crystal & space group & system & expt. & theory & remark & result \\
\hline
Fe₅Pt₂Pd₂Ni & P4mm & (110)-oriented surface, 3.7 Å film & - & HSE12 & doubtful: it includes the strain energy of another functional's geometry & surface formation energy 1.73 J/m2 \\
HfTe₄ & P4/mcc & (110)-oriented surface, 18.4 Å film & - & vdW-DF-cx & doubtful: it includes the strain energy of another functional's geometry & surface formation energy 0.35 J/m2 \\
Cs₂AgAs & Cmcm & neutral Cuᵢ, 32-atom cell & - & r²SCAN & - & largest displacement magnitude among host-lattice atoms 0.365 Å \\
Ti₂NbIn & Fm-3m & Zn_{In}, 1 in 8 & - & r2SCAN+SOC & - & density of electronic states g(E) within roughly 0.4 eV on either side of the Fermi level 0.946 states/eV per atom \\
Mg₃Y₃Au₂Ag & P-62m & - & - & LDA & doubtful: it includes the strain energy of another functional's geometry & formation energy from the elements -0.58 eV atom⁻¹ \\
ZrTiAs₂ & P-3m1 & (11-20)-oriented surface, 3.7 Å film & - & LDA & doubtful: it includes the strain energy of another functional's geometry & surface formation energy 1.33 J/m2 \\
Mg3Rh3In & R-3m & - & - & HSE12 & - & density of electronic states g(E) within roughly 0.4 eV on either side of the Fermi level 0.200 states/eV per atom \\
Sc₃Si₂ & P4/mbm & neutral V_{Si}, 30-atom cell & - & HSE06 & - & density of electronic states g(E) within roughly 0.4 eV on either side of the Fermi level 0.621 states/eV per atom \\
YbPdCu₄ & F-43m & Ca_{Yb}, 1 in 4 & - & MACE-MPA-0 (machine-learned potential) & - & substitution energy 0.90 eV \\
Ga₅P₃As₂ & Imm2 & neutral V_{P} (site 2 of 2), 50-atom cell & - & DD-r2SCANH & - & theoretical electronic gap between occupied and empty levels 0.626 eV; total magnetization of the cell 1 μ_B; largest single-site spin moment (m_max) 0.180 μ_B \\
Rb₂PdF₆ & Fm-3m & (111)-oriented surface, 9.9 Å film & - & PBEsol & - & surface formation energy 0.10 J/m2 \\
CaMnNiP₂ & I-4m2 & neutral V_{Ca}, 25-atom cell & - & r²SCAN & doubtful: it relaxed to a cell whose proportions differ from the given one's by over 8% & density of electronic states g(E) within roughly 0.4 eV on either side of the Fermi level 0.458 states/eV per atom \\
Ba2Sr3Ga5Sn & P-6m2 & neutral H interstitial, 33-atom cell, from the pure elements & - & HSE06 & doubtful: it includes the strain energy of another functional's geometry & ΔEf 0.12 eV \\
Zr₈Ga₄CN₃ & P-3m1 & neutral V_{N} (site 1 of 2), 48-atom cell & - & PBEsol & - & density of electronic states g(E) within roughly 0.4 eV on either side of the Fermi level 0.422 states/eV per atom \\
Mg₂ZrIr₃ & Cmmm & - & - & PBEsol & - & mean atomic volume 15.5 Å³ per atom \\
Si₂GeSn & Ama2 & (100)-oriented surface, 12.1 Å film, hydrogen-capped & - & sX-LDA & - & theoretical electronic band gap 0.86 eV \\
RhPt₂Al₃ & - & (110)-oriented slab, about 8 Å thick, with Ti for the outermost Al & - & PBEsol & - & average nearest-neighbor distance ⟨dNN⟩ 2.582 Å; thickness between the outermost atoms 6.567 Å; distance from a substituted site to the nearest host atom in the film 2.598 Å \\
PdPt₃Te₃Se₅ & R3 & - & - & MACE-MPA-0 (machine-learned potential) & - & speed of sound (shear waves, polycrystal) 1.736 km s⁻¹; θD from elastic constants 207.8 K \\
MgZrRh & P4/nmm & (100)-oriented surface, 6.5 Å film & - & LDA & - & density of electronic states g(E) within roughly 0.2 eV on either side of the Fermi level 0.676 states/eV per atom \\
HfPdSi & Pnma & - & volume 16.05 Å³/atom (diffraction) & HSE06 & - & mean atomic volume 16.1 Å³ per atom \\
HfVS₂Se₂ & Cm & - & - & r2SCAN+D3(BJ) & - & unit-cell edge length a 13.44 Å; unit-cell parameter b 3.522 Å; c 6.100 Å \\
FePTe & P2₁/c & - & - & r²SCAN & - & unit-cell edge length a 6.047 Å; unit-cell parameter b 5.939 Å; c 6.031 Å; calculated density 7.160 g/cm³; average nearest-neighbor distance ⟨dNN⟩ 2.329 Å; cell angle beta (conventional cell) 113.3 ° \\
Y₂FeZnC & P4/mmm & neutral V_{C}, 30-atom cell & - & PBEsol+DMFT & - & long-time d-shell moment in the paramagnet (maximum over sites) 0.821 μ_B; maximum short-time (τ = 0) d-shell moment 1.984 μ_B \\
SrB2C2 & I4/mcm & - & - & WC & - & directionally averaged hole effective mass (harmonic mean) 0.492 m₀ \\
Ba4S3O & P-43m & - & - & HSE06 & doubtful & directionally averaged hole effective mass (harmonic mean) 4.058 m₀ \\
Ru₄Ir₄Co & I4/mmm & (110)-oriented surface, 11.3 Å film & - & vdW-DF2 & - & density of electronic states g(E) within roughly 0.2 eV on either side of the Fermi level 1.251 states/eV per atom \\
ZrSSe & Pmn2₁ & neutral V_{S} (site 2 of 2), 24-atom cell & - & r2SCAN+D3(BJ) & - & average nearest-neighbor outward relaxation at the defect site 0.060 Å; largest displacement magnitude among host-lattice atoms 0.095 Å \\
CaAu₂Al & R-3m & Sr_{Ca}, 1 in 8 & - & PBEsol & - & substitution energy 0.11 eV \\
LaY₄LuO₉ & Cm & - & - & HISS & - & theoretical largest Eg near the Fermi energy 6.182 eV; theoretical electronic gap between occupied and empty levels 6.182 eV \\
SrS₃ & - & (100)-oriented slab, about 13 Å thick, with Se for the outermost S & - & HSE06 & - & theoretical lowest direct band-gap energy E_dir 2.322 eV \\
LaNi₂GeN & Cmcm & (100)-oriented surface, 5.5 Å film & - & PBEsol & - & density of electronic states g(E) within roughly 0.2 eV on either side of the Fermi level 0.875 states/eV per atom \\
3R-CuInO₂ & - & - & - & HSE06 & - & theoretical electronic band gap 1.70 eV \\